Calculated properties

Heusler SnNi2Mn by PBEsol -> density of states within about 0.2 eV of the Fermi energy 0.652 states/eV per atom, average electron speed at the Fermi level 4.387 10⁵ m/s, electron spin polarization in an energy window around EF -27.69 %, largest on-site spin moment 3.464 Bohr magnetons
BaTiO3 [Amm2] by HSEsol -> calculated Eg (direct) 4.353 eV [experimental value: BaTiO3 (tetragonal, P4mm): smallest direct gap 3.05 eV (single crystal, 298 K, from k^2 extrapolation, optical absorption edge)]
VGeSi [F222, #22], under biaxial strain of +2.4% in the (010) plane, other dimensions fixed by LDA -> density of states within about 0.2 eV of the Fermi energy 0.675 states/eV per atom, energy relative to the unstrained structure 21.39 meV/atom, direction-averaged in-plane stress σip (positive for tension) 10.08 GPa
W6Nb [C2/m, #12] by GFN1-xTB (tight binding) -> bulk modulus B0 295 GPa
Al3Hf2Sc2 [P6/mmm, #191] by PBE -> density of states within about 0.2 eV of the Fermi energy 0.817 states/eV per atom
monoclinic SnK2Cl6 by PBE+D3 (remark: doubtful: it includes the strain energy of another functional's geometry) -> relative energy E_rel (reference: Fm-3m structure) 8.84 meV/atom
WTeMo2O12 [Cm, #8] by PBEsol -> mean atomic volume 13.8 A^3/atom
L21 ZnNi2Ge by revPBE -> density of states within about 0.2 eV of the Fermi energy 0.546 states/eV per atom, average electron speed at the Fermi level 5.702 10⁵ m/s
SnS2 [Fd-3m] by PET-OMAD-S+D3(BJ) (machine-learned potential) -> formation energy -0.59 eV per atom [experimental value: SnS2 (P-3m1): formation enthalpy -40 kcal/mol (298 K)]
SnHfS4 [P-3m1, #164] by LDA -> bulk modulus B0 41 GPa
Sn2Ag2Ni3Pd [Pm, #6], biaxially strained by +0.75% in the (010) plane by revPBE -> calculated Eg 0.00 eV
Sr2NiMoO6 [I4/m], +3% uniaxial strain along [100] by PET-OMat-S (machine-learned potential) -> mean atomic volume 12.7 A^3/atom [experimental value: unstrained Sr2NiMoO6 (I4/m): volume 12.16 Å³/atom (diffraction)]